Simulation summary

1. MoWPAs₃ (Cm, #8): PET-OMat-S (machine-learned potential) average volume per atom 16.6 Å^3/atom
2. C₁₀H₄F₂O₂S (Pnma, #62): HSE06+D3 average volume per atom 11.4 Å^3/atom [expt.: volume = 11.22 Å³/atom (120 K, diffraction)]
3. AZTS (C2, #5): PBEsol average volume per atom 22.3 Å^3/atom
4. PtCaSe₃ (P6₃/mmc, #194): PBEsol average volume per atom 24.2 Å^3/atom